Computed values

formula & symmetry & system & theory & calculated energy band gap [eV] & measured \\
\hline
ordered In$_{0.25}$Al$_{0.75}$P$_{0.75}$Sb$_{0.25}$ & P3m1 & lattice parameters set to InAl$_{3}$P$_{3}$As values & r2SCAN+D3(BJ) & 0.59 & - \\
ordered Mg$_{0.25}$Zn$_{0.75}$S & R3m & - & B1WC & 3.26 & Mg0.25Zn0.75S (alloy, P63mc): band gap 3.95 eV (film, 300 K, optical transmission) \\